How well do first-principles methods describe half-Heusler LaPtBi?

Lattice constant a
- measured: 6.867 Å
- calculated, r²SCAN: 6.938 Å
- calculated, PBE: 6.968 Å
- calculated, LDA: 6.812 Å
- calculated, PBEsol: 6.866 Å